DFT results

trigonal zirconium tin platinum sulfide Zr2Sn2PtS10 [P-3m1] by r2SCAN+rVV10 → lattice constant a 3.638 Å, lattice parameter c 28.82 Å, mass per unit volume 4.702 g/cm^3, average nearest-neighbour interatomic distance 2.531 Å
monoclinic Li2CO3 by r²SCAN → lattice constant a 8.311 Å, b lattice parameter 4.971 Å, lattice parameter c 6.129 Å, mass per unit volume 2.123 g/cm^3, average nearest-neighbour interatomic distance 1.485 Å, interaxial angle β in the conventional cell 114.1 degrees; vs experimental value: a = 8.345, b = 4.975, c = 6.16 Å (4 K, neutron powder diffraction, on the paper's own axes), density 2.11 g/cm³ (monoclinic, 298 K)
monoclinic intermetallic CaZn2Bi2 [C2/m] by PBEsol → lattice constant a 7.853 Å, b lattice parameter 4.542 Å, lattice parameter c 7.482 Å, mass per unit volume 7.328 g/cm^3, average nearest-neighbour interatomic distance 2.860 Å, average distance from Ca to its 6 nearest neighbors 3.226 Å
GeAsSe [Pnna] by r2SCAN+D3(BJ) → lattice constant a 5.082 Å, b lattice parameter 10.18 Å, lattice parameter c 11.91 Å, mass per unit volume 4.883 g/cm^3, average nearest-neighbour interatomic distance 2.391 Å, average distance from Ge to its 4 nearest neighbors 2.414 Å; vs experimental value: a = 5.062, b = 10.117, c = 11.687 Å (diffraction, on the paper's own axes), density 5.03 g/cm³ (X-ray density, X-ray diffraction)
orthorhombic Ge3Si [Pmma] by r²SCAN → lattice constant a 3.970 Å, b lattice parameter 3.970 Å, lattice parameter c 11.19 Å, mass per unit volume 4.633 g/cm^3, average nearest-neighbour interatomic distance 2.418 Å, d_min(Si–first shell) 2.409 Å
orthorhombic intermetallic Ti3Mo [Immm] by r²SCAN → lattice constant a 3.194 Å, b lattice parameter 4.570 Å, lattice parameter c 9.111 Å, mass per unit volume 5.982 g/cm^3, average nearest-neighbour interatomic distance 2.639 Å
ScAl3N4 [Amm2], at 4 GPa by r²SCAN → lattice constant a 3.152 Å, b lattice parameter 6.348 Å, lattice parameter c 8.950 Å, mass per unit volume 3.374 g/cm^3, average nearest-neighbour interatomic distance 1.903 Å, d_min(N–first shell) 1.859 Å
tetragonal intermetallic Ni2AuGa [P4/mmm], -1.2% biaxial strain in the (001) plane by r²SCAN → lattice constant a 3.758 Å, lattice parameter c 3.628 Å, mass per unit volume 12.45 g/cm^3, average nearest-neighbour interatomic distance 2.612 Å, d_min(Ga–first shell) 2.612 Å, distance from Ga to its farthest first-shell neighbor 2.657 Å